Calculated properties

In the lab, Ga2Te5 (I4/m) shows a smallest direct gap of 1.36 eV (film, optical absorption corrected for scattering). When gallium-site rhodium (Rh(Ga)) in digallium pentatelluride (Ga2Te5) (I4/m) (substitution level 1/8) is calculated with DSH, the calculated widest gap near the Fermi level is 1.137 eV and the calculated gap between filled and empty levels is 1.137 eV.